DFT results

1. HfSn2O6 in P-31m, no. 162: PBEsol average volume per atom 12 Å^3/atom
2. scandium(III) oxide in Pbca, no. 61: rigid-ion Morse (force field) average volume per atom 12 Å^3/atom; vs lab value: Sc2O3 (Ia-3): volume = 11.92 Å³/atom (diffraction)